Computed values

Task: estimate the DFT (PBEsol) result for GeSiO4 [Cmmm] (+3% uniaxial deformation along [010], cell otherwise fixed).
Answer: static dielectric constant 15.6

Measurements on Ge3N4 (amorphous) find a static permittivity of 8 (CVD film).
Q: What does r2SCAN meta-GGA give for Ge3N4 [P31c]?
A: The static dielectric constant is 9.2.

Q: What does DFT (PBEsol) give for AlGaB2N4 [Cm] (+1.5% uniaxial strain parallel to [001])?
A: The static dielectric constant is 10.6.

Measurements on Hf0.5Zr0.5O2 (orthorhombic Pca2_1 (ferroelectric), Pca21) find a static permittivity of 32 (film, 10 nm, 300 K, capacitance-electric field measurement).
Task: estimate the r2SCAN meta-GGA result for ZrHfO4 [I-4m2] (sheared by +3% between the [110] and [001] axes).
Answer: static dielectric constant 13.9

Q: What does DFT (PBEsol) give for MgB2ZrO6 [R-3]?
A: The static dielectric constant is 13.1.

Q: What does DFT (PBEsol) give for TiHfSrBaO6 [F-43m] (5 GPa)?
A: The static dielectric constant is 70.4.

Task: estimate the DFT (PBEsol) result for GaAl2P2As [P3m1].
Answer: static dielectric constant 11.7

Task: estimate the DFT (PBE) result for Al2GaScN4 [P4mm] (-2% uniaxial strain parallel to [100]) (remark: doubtful).
Answer: static dielectric constant 44.2

As measured, BN (cubic) at ambient pressure has a static permittivity of 7.1 (polycrystal, 298 K, hot-pressed compact of crystallites, infrared reflectivity oscillator analysis).
Q: What does DFT (PBE) give for w-BN [P6_3mc] (4 GPa)?
A: The static dielectric constant is 6.8.

Task: estimate the DFT (PBEsol) result for spinel In2CdO4 [Fd-3m] (remark: doubtful).
Answer: static dielectric constant 11.1

In the lab, unstrained MgSiN2 (Pna21) shows a static permittivity of 9.5 (powder).
Task: estimate the DFT (PBE) result for MgSiN2 [P3m1] (under biaxial strain of +1% in the (0001) plane).
Answer: static dielectric constant 10.0

Task: estimate the DFT (PBE) result for Al4P3As [P-4m2].
Answer: static dielectric constant 10.7

Measurements on AlN (phase not stated) find a static permittivity of 8.5 (ceramic, solid-phase sintered).
Task: estimate the DFT (PBE) result for AlN [Fm-3m].
Answer: static dielectric constant 19.6

Task: estimate the DFT (PBE) result for SrCaNCl [R3m] (+3.6% biaxial strain in the (0001) plane).
Answer: static dielectric constant 18.3

Task: estimate the DFT (PBEsol) result for Sc3AlIn2N6 [P31m] (on the lattice of Ga3AlIn2N6).
Answer: static dielectric constant 11.1

Experiment gives unstrained SrFCl (P4/nmm) a static permittivity of 8.2 (in the basal plane).
Task: estimate the DFT (PBEsol) result for PbFCl-type SrFCl (under biaxial strain of +2.4% in the (001) plane).
Answer: static dielectric constant 9.6

Measurements on SiO2 (phase not stated) at ambient pressure find a static permittivity of 4 (298 K).
Task: estimate the DFT (PBE) result for stishovite (SiO2) [P42/mnm] (at 3 GPa).
Answer: static dielectric constant 11.1

Q: What does r2SCAN meta-GGA give for GaScGeSiO7 [P1] (under biaxial strain of -2% in the (001) plane)?
A: The static dielectric constant is 11.4.

Q: What does DFT (PBEsol) give for InCu2ScO4 [P-3m1] (remark: doubtful)?
A: The static dielectric constant is 11.3.

Q: What does r²SCAN+D3(BJ) give for LiKSe [P4/nmm] (+1.6% uniaxial deformation along [100], cell otherwise fixed)?
A: The static dielectric constant is 7.6.

As measured, GeO2 (P42/mnm) has a static permittivity of 14.5 (single crystal, in the basal plane, infrared reflectance).
Task: estimate the DFT (PBE) result for tetragonal GeO2 (remark: doubtful).
Answer: static dielectric constant 15.3

Q: What does DFT (PBE) give for dolomite-type SrB2SnO6 (under biaxial strain of +3% in the (0001) plane)?
A: The static dielectric constant is 10.4.

Task: estimate the DFT (PBEsol) result for In5AlP6 [P-4m2] (at 3 GPa) (remark: doubtful).
Answer: static dielectric constant 13.0

As measured, unstrained TiO2 (rutile, P42/mnm) has a static permittivity of 173 (single crystal, along the principal crystal axis).
Q: What does DFT (PBEsol) give for TiO2 [Fd-3m] (under biaxial strain of +3% in the (001) plane)?
A: The static dielectric constant is 7.5.

Experimentally, ZrO2 (P42/nmc) has a static permittivity of 26 (tetragonal, ceramic, 298 K, at 100 kHz).
Task: estimate the DFT (PBEsol) result for ZrO2 [P4_2/nmc].
Answer: static dielectric constant 50.0

Q: What does DFT (PBEsol) give for Na2Sb2TeSe3 [Pm] (under biaxial strain of -3% in the (001) plane) (remark: doubtful)?
A: The static dielectric constant is 42.9.

Q: What does DFT (PBE) give for NbAg3S4 [P-43m]?
A: The static dielectric constant is 5.3.

Task: estimate the DFT (PBEsol) result for Al4PAs3 [Pmm2] ((001) plane strained biaxially by +3%, remaining dimensions unchanged) (remark: doubtful).
Answer: static dielectric constant 11.9

As measured, unstrained BP (F-43m) has a static permittivity of 11.
Q: What does r2SCAN meta-GGA give for BP [F-43m] (using the BAs cell parameters)?
A: The static dielectric constant is 9.0.

Task: estimate the r2SCAN meta-GGA result for Zn4SeS3 [P-43m].
Answer: static dielectric constant 8.8

Task: estimate the DFT (PBE) result for Sc3InN4 [Pmmm] (+1.5% shear strain between [100] and [010]) (remark: doubtful).
Answer: static dielectric constant 58.2

Experimentally, Si3N4 (phase not stated) has a static permittivity of 7.5 (300 K).
Q: What does DFT (PBEsol) give for willemite-II Si3N4?
A: The static dielectric constant is 9.5.